DFT results

PBE gives Fe3Si (Fm-3m) a net magnetization of 1.15 Bohr magnetons per atom. As measured, Fe3Si (Fm-3m) has a saturation moment per atom of 1.2 μB (DO3, extrapolated to 0 K).

r2SCAN predicts that ordered Ga0.875Al0.125Sb (Pmm2) has a calculated Eg of 0.60 eV.

PBE gives HfSi2O6 (C2) a K0 of 28 GPa.

LDA gives In2O3 (Pbcn) (+1% biaxial strain in the (001) plane) an electron band mass of 0.13 m0. Experiment gives unstrained In2O3 (Ia-3) an electron mass of 0.3 m_e (crystalline).

PBEsol gives CrN (Fm-3m) (on the lattice of NbN) a mean nearest-neighbor separation of 2.189 angstrom and a mean Cr-site bond distance (CN = 6) of 2.189 angstrom.

vdW-DF gives ordered InP0.5Sb0.5 (R3m) (+1.5% shear strain between [1-100] and [11-20]) a ΔE vs. the undeformed cell of 0.468 meV/atom and a shearing stress (τ) of 0.313 GPa.

HSEsol predicts that ScTaO4 (P-1) (+1.5% uniaxial strain along [100]) has a calculated lowest direct band-gap energy E_dir of 4.985 eV.

rev-vdW-DF2 gives CaF2-type CoSi2 (-0.8% biaxial strain in the (001) plane) a D(E) averaged from about 0.2 eV below to about 0.2 eV above EF of 0.350 states/eV per atom, an average Fermi velocity of 7.315 10⁵ m/s, a ΔE vs. the undeformed cell of 1.008 meV/atom and a direction-averaged in-plane stress σip (positive for tension) of -1.636 GPa.

LDA (VWN) gives L12 AuAg3 (Pm-3m) a calculated Eg of 0.00 eV.

MACE-MPA-0 (machine-learned potential) gives Ga2AlBN4 (Cm) (remark: without LO-TO splitting) a highest phonon wavenumber at q = 0 (without LO–TO splitting) of 774 cm-1.

LDA predicts that Zr2CS2 (I4/mmm) has a ΔEf of -0.90 eV/atom.

PBEsol predicts that Pb2BiAsO6 (P4/mmm) has a density of 9.246 g/cm^3, a mean nearest-neighbor separation of 2.166 angstrom, a lattice parameter a of 4.167 angstrom, a lattice parameter c of 8.216 angstrom and a mean As-site bond distance (CN = 2) of 1.898 angstrom.

RPBE predicts that D022 HfAl3 (I4/mmm) has a calculated Eg of 0.00 eV.

PBE0@PBE gives Na2HgI4 (I-4) (on the lattice of Ag2HgI4) a calculated lowest direct band-gap energy E_dir of 3.868 eV.

WC gives La2PdAuSi4 (Amm2) a calculated Eg of 0.00 eV.

GFN1-xTB (tight binding) predicts that ordered GaP0.5As0.5 (P3m1) has a K0 of 63 GPa.

MACE-MPA-0 (machine-learned potential) gives InGeSbTe4 (I-4m2) (at 2 GPa) a mean atomic volume of 30.0 Å³/atom.

PBE gives CoNiSi2 (Pmc2_1) (remark: doubtful: it includes the strain energy of another functional's geometry) a ΔEf of -0.51 eV/atom.

PBEsol gives Mn2Co4GaGe (R-3m) a density of 9.025 g/cm^3, a mean nearest-neighbor separation of 2.428 angstrom, a lattice parameter a of 3.989 angstrom, a lattice parameter c of 19.54 angstrom and a mean Ge-site bond distance (CN = 8) of 2.431 angstrom.

LDA gives HgSnSe3 (P3m1) a D(E) averaged from about 0.2 eV below to about 0.2 eV above EF of 0.562 states/eV per atom.

PBE+D3(BJ) gives FeOCl-type ZrNBr (on the lattice of ZrNI) a frequency of the lowest Γ-point optical mode (negative values denote imaginary frequencies) of 43.92 cm-1, an average high-frequency dielectric constant of 5.232 and a directionally averaged long-wavelength refractive index of 2.287.

PBEsol+SOC gives hexagonal LaBr3 (P6_3/m) a calculated Eg of 2.97 eV. When it is measured, the optical gap is 5.4 eV (10 K, synchrotron luminescence excitation spectra).

PET-OMAD-S (machine-learned potential) gives ordered ZnSe0.5Te0.5 (R-3m) a K0 of 64 GPa.

PBE gives TiSi (Cmmm) (+2.25% biaxial strain in the (001) plane, other dimensions held) a frequency of the lowest Γ-point optical mode (negative values denote imaginary frequencies) of 108.1 cm-1.

HSE06@PBE gives ordered Ga0.5In0.5N (Cm) a calculated lowest direct band-gap energy E_dir of 1.288 eV. In the lab, Ga0.5In0.5N (alloy, wurtzite, P63mc) shows a band gap of 1.75 eV (film, 295 K, optical absorption).

PBEsol gives a sheet of As2S3 (+2% uniaxial strain in its plane, at right angles to a shortest lattice vector, other dimensions held) a ΔE vs. the undeformed cell of 2.152 meV/atom and an in-plane uniaxial stress (+ tensile, − compressive) of 0.868 N/m.

RPBE predicts that Pb2SbNbO6 (Amm2) (+2% biaxial strain in the (010) plane, other dimensions held) has a calculated Eg of 1.89 eV.

HSEsol gives a two-dimensional crystal of MnBiSbTe4 a VBM depth below vacuum of 5.09 eV.

PBE predicts that C15 TiCo2 has a density of states at the Fermi level of 1.521 states/eV per atom.

PET-OMAD-S (machine-learned potential) gives GaN (+1.2% uniaxial strain along [1-100]) a ΔE vs. the undeformed cell of 1.329 meV/atom and a uniaxial stress (tension positive) of 3.194 GPa.

PBEsol gives SrSiCO (P3m1) a ΔEf of 0.04 eV/atom.

PET-OMat-S (machine-learned potential) predicts that Cu2Tl2SSe3 (C2) has a mean atomic volume of 25.6 Å³/atom.